| compound | space group | observed | method | result |
|---|---|---|---|---|
| monoclinic InV3O9 (indium vanadium oxide) | #15 | - | HSE06 | calculated minimum direct energy gap 4.36 eV; ρ 3.09 g/cm^3; energy above the lowest-energy combination of other phases -29 meV atom⁻¹ |
| orthorhombic Zr2NaCl6F2 | #71 | - | HSE06 | calculated minimum direct energy gap 1.65 eV |
| orthorhombic BaMg2O3 (barium magnesium oxide) | #71 | - | HSE06 | calculated minimum direct energy gap 4.93 eV; ρ 4.92 g/cm^3; energy above the lowest-energy combination of other phases 47 meV atom⁻¹ |
| tetragonal SnHg2SiP4 | #82 | - | HSE06 | calculated minimum direct energy gap 1.25 eV; calculated band gap in the presence of spin-orbit coupling 1.23 eV |
| RbCu2TaTe4 | Ama2 | - | HSE06 | calculated minimum direct energy gap 1.89 eV; calculated band gap in the presence of spin-orbit coupling 1.77 eV |
| tetragonal strontium copper tellurate (Sr2CuTeO6) | #87 | - | HSE06 | calculated minimum direct energy gap 3.70 eV; ρ 6.12 g/cm^3; energy above the lowest-energy combination of other phases -3 meV atom⁻¹ |
| PbBiVO5 | C2/m | - | HSE06 | calculated minimum direct energy gap 3.93 eV; calculated band gap in the presence of spin-orbit coupling 3.48 eV |
| cubic Mg3ZnS4 (magnesium zinc sulfide) | #215 | - | HSE06 | calculated minimum direct energy gap 4.16 eV |
| aluminum arsenide (AlAs) | - | smallest direct gap = 3.02 eV (zincblende, 300 K) | HSE06 | calculated minimum direct energy gap 2.87 eV |
| hexagonal molybdenum diselenide (MoSe2) | #194 | smallest direct gap = 1.69 eV (2H, single crystal, 77 K, A exciton series limit, E perpendicular to c, exciton absorption series), band gap = 1.09 eV (indirect, bulk), density = 6.9 g/cm³ | HSE06+D3 | calculated minimum direct energy gap 2.01 eV; calculated band gap in the presence of spin-orbit coupling 1.11 eV; ρ 7.46 g/cm^3; energy above the lowest-energy combination of other phases -240 meV atom⁻¹ |
| Bi4TeS5 | C2/m | - | HSE06 | calculated minimum direct energy gap 1.02 eV |
| monoclinic pentasulfur hexanitride (N6S5) | #15 | - | r2SCAN+rVV10 | calculated minimum direct energy gap 2.42 eV |
| tetragonal Al2SbP | #115 | - | HSE06 | calculated minimum direct energy gap 1.24 eV; calculated band gap in the presence of spin-orbit coupling 1.07 eV; ρ 3.49 g/cm^3; energy above the lowest-energy combination of other phases 77 meV atom⁻¹ |
| monoclinic AlGa2AsSe3 | #8 | - | HSE06 | calculated minimum direct energy gap 1.78 eV; calculated band gap in the presence of spin-orbit coupling 1.60 eV |
| tetragonal MgAg2GeTe4 | #82 | - | HSE06 | calculated minimum direct energy gap 1.08 eV; calculated band gap in the presence of spin-orbit coupling 0.86 eV |
| triclinic CsSb2S4 | #2 | band gap = 2.05 eV (experimental gap quoted from McCarthy and Kanatzidis) | HSE06 | calculated minimum direct energy gap 2.31 eV; calculated band gap in the presence of spin-orbit coupling 1.91 eV |